Simulation summary

## Ruddlesden–Popper Sr3Ti2O7 (I4/mmm), In substituting for Sr (12-fold site), 1 in 6
HSE06 results
calculated largest gap near E_F: 1.753 eV
calculated gap between the highest occupied and lowest unoccupied levels: 0.000 eV
measured: undoped Sr3Ti2O7 (I4/mmm): band gap = 3.14 eV (powder, UV-visible diffuse reflectance)

## tetragonal Nb3Au (P4/mmm), Cd incorporated on the Au sublattice (Cd_{Au}), substituted fraction x = 1/8
MACE-MPA-0 (machine-learned potential) results
substitutional energy: 0.75 eV

## tetragonal CsLiMnTe2 (I-4m2), Ga incorporated on the Mn sublattice (Ga_{Mn}), substituted fraction x = 1/5
MS0 results
remark: not the ground state; doubtful: it includes the strain energy of another functional's geometry
substitutional energy: 0.80 eV

## trigonal CsGaBiH(11-20) slab (P3m1), d_slab = 9.1 Å
MGGAC results
E_vac − E_CBM: 2.40 eV